Calculated properties

tetragonal Fe2Si in P4/mmm, no. 123, ferromagnetic (110) sheets with alternating magnetization by r²SCAN => calculated band gap Eg 0.00 eV
trigonal Cu2N2Ti in P-3m1, no. 164 by HISS => average DOS within approximately ±0.2 eV of the Fermi level 0.101 states/eV per atom
monoclinic C2H4N4 in P21/c, no. 14, at p = 1.5 GPa by r²SCAN+D3(BJ) (remark: doubtful) => conduction-band effective mass 2.32 m_e
delafossite CuO2Sc in R-3m, no. 166 by GGA-PBEsol => calculated min. direct gap 2.177 eV [lab value: optical gap = 3.88 eV (3-layer polytype, powder, UV-vis absorption spectra)]
Ba3CaSe4 in P4/mmm by r²SCAN => conduction-band effective mass 0.43 m_e
Sc2CF2 in R-3m, +2.25% shear strain between [11-20] and [0001] by SevenNet-0+D3(BJ) (machine-learned potential) => energy relative to the unstrained structure 1.024 meV per atom, σ_shear 1.091 GPa
tetragonal PrSbSc in I4/mmm, no. 139 by r²SCAN+SOC => net magnetization 1.33 μ_B/atom
cubic Pt7Zr in Fm-3m, no. 225, uniaxial strain ε = +3% along [111] by EAM (force field) => atomic volume 16.2 Å³/atom
trigonal LiNaS2Zn in P3m1, no. 156, (0001) biaxial strain, ε = +0.75% by HSE06 => calculated min. direct gap 2.974 eV, hole effective mass mh* harmonically averaged over directions 0.757 m_e [lab value: unstrained LiNaS2Zn (alloy, P-3m1): band gap = 3.41 eV (UV-Vis transmission)]
tetragonal BaSSe2 in P-421m, no. 113 by HSE06 => E_f -1.14 eV atom⁻¹
orthorhombic Bi2La in Cmce, no. 64 by SevenNet-l3i5 (machine-learned potential) => bulk modulus B 48 GPa
tetragonal FePt3 in P4/mmm, no. 123 by EAM (force field) => atomic volume 13.9 Å³/atom [lab value: FePt3 (Pm-3m): volume = 14.42 Å³/atom (diffraction)]
monoclinic Ge2Nb2Si4W in C2/m, no. 12 by GGA-PBEsol => atomic volume 14.6 Å³/atom
rhombohedral KRhSe2 in R-3m, no. 166 by PET-OMat-S (machine-learned potential) => elastic stiffness constant C44 25.21 GPa, Poisson's ratio (Voigt–Reuss–Hill average) 0.263, longitudinal wave velocity of the polycrystalline aggregate 4.075 km s⁻¹, transverse wave speed cT in a polycrystalline solid 2.312 km s⁻¹, Debye temperature from elastic constants 267.6 K
Ga2AlAs2Bi in P3m1, on the lattice of Ga2AlAs2Sb by r²SCAN => bulk modulus B 69 GPa
cubic H6Rb2Si in Fm-3m, no. 225 by BLYP => elastic stiffness constant C44 8.29 GPa, Poisson's ratio (Voigt–Reuss–Hill average) 0.259, longitudinal wave velocity of the polycrystalline aggregate 3.341 km s⁻¹, transverse wave speed cT in a polycrystalline solid 1.905 km s⁻¹, Debye temperature from elastic constants 248.9 K
monoclinic Cd2La3Sn4 in C2/m, no. 12 by r²SCAN => mean bond length between the Cd site and its 3 nearest neighbours 2.801 angstrom
monoclinic Al2GaIn5Sb8 in Cm, no. 8, (001) biaxial strain, ε = +3% by GGA-PBEsol => density 6.659 g/cm³, mean nearest-neighbour (NN) spacing 2.871 angstrom, minimum first-shell distance around Ga 2.745 angstrom, longest Ga–X distance (X = first-shell neighbor) 3.989 angstrom, (001) out-of-plane strain -2.569 %
Ba2AgB2S6 in C2/m by MACE-MPA-0 (machine-learned potential) (remark: without LO-TO splitting) => highest Γ-point phonon frequency 754 1/cm
CsAlSe2 in C2/c by TASK => hole effective mass mh* harmonically averaged over directions 1.758 m_e
trigonal Au2CoInSn in P3m1, no. 156, spin-unpolarized by TM => average DOS within approximately ±0.4 eV of the Fermi level 0.752 states/eV per atom, ΔE vs. the FM-initialized calculation 80.33 meV per Co atom
montroydite (HgO) in Pnma, no. 62, (010) biaxial strain, ε = -2.4% by rev-vdW-DF2 (remark: doubtful) => hole effective mass mh* harmonically averaged over directions 1.167 m_e
rhombohedral AgGa3Zr2 in R-3m, no. 166 by GGA-PBEsol => average DOS within approximately ±0.2 eV of the Fermi level 0.552 states/eV per atom
cubic BiBr6Cs2In in Fm-3m, no. 225, ε_biax = +2% in the (001) plane, all other strains zero by PET-OMat-S (machine-learned potential) => energy relative to the unstrained structure 3.499 meV per atom, mean biaxial stress (tension positive) 0.601 GPa
ZnGeO3 in R-3c by r²SCAN => conduction-band effective mass 0.24 m_e
tetragonal Cd4S5Zn in I-4m2, no. 119, ε_biax = -2.4% in the (001) plane, all other strains zero by Stillinger-Weber (force field) => energy relative to the unstrained structure 14.02 meV per atom, mean biaxial stress (tension positive) -4.130 GPa
monoclinic Ag2Cs3KP2 in Pm, no. 6 by r²SCAN => E_f -0.41 eV atom⁻¹
monoclinic In4S2Se3Te in Pm, no. 6 by r²SCAN+rVV10 => calculated band gap Eg 0.24 eV
triclinic CuNiPt2 in P-1, no. 2 by EAM (force field) (remark: without LO-TO splitting) => highest Γ-point phonon frequency 249 1/cm
monoclinic Ba3Sn4Zn2 in C2/m, no. 12, (001) biaxial strain, ε = -1% by HSE06 => calculated band gap Eg 0.00 eV
Cu4O3 in I41/amd, -2.4% biaxial strain in the (110) plane by r²SCAN => unit-cell edge length a 5.862 angstrom, unit cell dimension c 9.609 angstrom, density 6.092 g/cm³, mean nearest-neighbour (NN) spacing 1.850 angstrom, minimum first-shell distance around Cu 1.816 angstrom, longest Cu–X distance (X = first-shell neighbor) 1.979 angstrom [lab value: unstrained Cu4O3 (I41/amd): a = 5.837, c = 9.932 Å (diffraction); unstrained Cu4O3 (paramelaconite, tetragonal, I41/amd): density = 6.04 g/cm³]
trigonal Al3As2B3Sb4 in P3m1, no. 156 by PET-OMAD-S (machine-learned potential) => elastic stiffness constant C44 25.23 GPa, Poisson's ratio (Voigt–Reuss–Hill average) 0.304, Vickers hardness (empirical model) 4.916 GPa, longitudinal wave velocity of the polycrystalline aggregate 4.876 km s⁻¹, transverse wave speed cT in a polycrystalline solid 2.588 km s⁻¹, Debye temperature from elastic constants 310.3 K